First-principles data

1. Cs2Sn4Cl5Br5 in Cm: DFT-PBE incompressibility 7 GPa
2. C11b Zr$_2$Pd: r²SCAN+rVV10 average volume per atom 19.8 Å^3/atom [observed: volume 19.87 Å³/atom (diffraction)]